Calculated properties

| crystal | symmetry | theory | cell volume per atom [Å³ per atom] | lab value |
|---|---|---|---|---|
| vanadium (V) | Im-3m | r2SCAN+D3 | 13.0 | volume = 13.72 Å³/atom (diffraction) |
| osmium tetroxide (OsO₄) | C2/c | r2SCAN0 | 16.2 | OsO4 (C2): volume = 16.43 Å³/atom (diffraction) |
| ErPdBi | F-43m | HSE06+D3 | 23.0 | - |
| V₅Ge₃ | I4/mcm | HSE06+D3 | 13.3 | V5Ge3 (P63/mcm): volume = 14.23 Å³/atom (diffraction) |
| spinel manganese thiochromite | - | vdW-DF2 | 19.5 | volume = 18.45 Å³/atom (diffraction) |
| Co3Sn2S2 | R-3m | PBE+U | 16.9 | volume = 15.54 Å³/atom (diffraction) |
| C14 zirconium dialuminide | P6₃/mmc | revPBE+D3 | 16.9 | - |
| orthorhombic ruthenium sesquisilicide | - | DFT-r2SCAN | 13.7 | volume = 13.45 Å³/atom (diffraction) |
| LiCAF (LiCAF) | - | DFT-PBEsol | 11.6 | volume = 11.57 Å³/atom (diffraction) |
| LaSbS₂Br₂ | P2₁/c | PBE0 | 30.6 | volume = 28.48 Å³/atom (diffraction) |
| CASN (CaAlSiN₃) | Cc | rVV10 | 12.0 | - |
| cubic perovskite potassium cobalt fluoride | - | revTPSS | 13.6 | volume = 13.49 Å³/atom (diffraction) |